Calculated properties

GeSn8C3 (P3m1); r²SCAN; V/N 23.7 A^3/atom
Pb2HgSnTeSe3 (Pm), at 6 GPa; PET-MAD-S 1.6 (machine-learned potential); V/N 26.1 A^3/atom
Cu2ZnSiS4 (Pc), biaxial ε∥ = -3%, (001) plane; GGA-PBEsol; V/N 17.0 A^3/atom [measured: unstrained Cu2ZnSiS4 (Pmn21): volume = 18.26 Å³/atom (296 K, diffraction)]
ordered InTa0.5Nb0.5O4 (P2), biaxial ε∥ = +1.2%, (010) plane; PET-MAD-S 1.6 (machine-learned potential); V/N 12.2 A^3/atom
WTi2Al3 (Amm2); GGA-PBEsol; V/N 15.4 A^3/atom
CSe2 (Cmce), under 4 GPa; r2SCAN+D4; V/N 22.4 A^3/atom
Pu3Ge (P4mm); r²SCAN; V/N 23.0 A^3/atom
IrCu12Ga3 (P4/mmm); GGA-PBEsol; V/N 12.1 A^3/atom